Calculated properties

| formula | space group | system | functional | remark | result | experiment |
|---|---|---|---|---|---|---|
| Sr$_3$Zn$_{11}$ | Immm | - | hybrid DFT (HSE06) | - | density of states within about 0.4 eV of the Fermi energy 0.346 states/eV per atom | - |
| L12 Fe$_3$Ga | - | - | DFT (r2SCAN) | - | atomic volume 12.1 Å^3/atom | volume 12.45 Å³/atom (diffraction) |
| LaAuInGa$_2$(100) surface | Imm2 | film 8.7 angstroms in thickness | DFT (r2SCAN) | - | surface energy per unit area 0.96 J/m² | - |
| Ca$_3$Ag$_3$As$_2$P | P$\bar{6}$2m | - | DFT (PBEsol) | doubtful | average ε$_∞$ 24.70; isotropically averaged refractive index n(λ → ∞) 4.970 | - |
| Ru$_4$Co$_4$Si$_3$Ge | Pm | - | DFT (r2SCAN) | - | avg. distance from Ru to its 13 NNs 2.656 Å | - |
| β-HCoO$_2$(10$\bar{1}$0) surface | - | film 8.2 angstroms in thickness | BEEF-vdW | - | vacuum work function 6.00 eV | - |
| La$_2$Pt$_6$PdB | R$\bar{3}$m | substitutional nickel on the platinum site (Ni$_\text{Pt}$), 1/24 substitution | hybrid DFT (HSE06) | - | density of states within about 0.4 eV of the Fermi energy 0.386 states/eV per atom | - |
| Ba$_5$Ca | P$\bar{6}$2m | - | DFT (PBEsol) | - | lattice parameter along the a axis 7.367 Å; cell parameter along the c axis 6.944 Å; ρ 3.698 g/cm3; average nearest-neighbor distance 4.224 Å; avg. distance from Ba to its 12 NNs 4.255 Å | - |
| AgGaS$_2$ | Pmn2$_1$ | - | hybrid DFT (HSE06) | - | atomic volume 22.1 Å^3/atom | AgGaS2 (I-42d): volume 21.30 Å³/atom (diffraction) |
| BaAuNiSn$_2$(100) surface | P4/nmm | film 9.4 angstroms in thickness | HISS+SOC | doubtful: it includes the strain energy of another functional's geometry | surface energy per unit area 0.79 J/m² | - |
| HfS$_3$ | P2$_1$/m | substitutional germanium on the sulfur site (Ge$_\text{S}$) (site 3 of 3), 1/24 substitution | HSE06+D3(BJ) | doubtful | calculated largest E$_g$ near the Fermi energy 0.601 eV | undoped HfS3 (ZrSe3 type, P21/m): optical gap 2.8 eV (optical absorption) |
| inverse trirutile WV$_2$O$_6$ | - | substitutional silver on the tungsten site (Ag$_\text{W}$), 1/4 substitution | hybrid DFT (HSE06) | - | ΔE$_{sub}$ 7.01 eV | - |